K8Mg8RhBi7 [P4mm] was studied in r2SCAN+rVV10, where its volume per atom equals 32 Å³/atom.
Y3Sb5O12 [P4mm] was studied in DFT-r2SCAN, where its volume per atom equals 15 Å³/atom.
WC [Pm-3m] was studied in DFT-r2SCAN, where its volume per atom equals 12 Å³/atom. Experiment gives WC (P-6m2) a volume of 10.38 Å³/atom (300 K, diffraction).
TlCa5Ge9O24 [P1] was studied in DFT-r2SCAN, where its volume per atom equals 12 Å³/atom.
Ag6Re2O8TeSe [P21] was studied in DFT-r2SCAN, where its volume per atom equals 20 Å³/atom.
Within DFT-r2SCAN, SrLa2O3S [R3m] is found to have a volume per atom of 19 Å³/atom.
K5Ba3Bi4Zr4O24 [P-43m] was studied in DFT-r2SCAN, where its volume per atom equals 15 Å³/atom.
Within r2SCAN+rVV10, GeSi13C14 [P3] is found to have a volume per atom of 10 Å³/atom.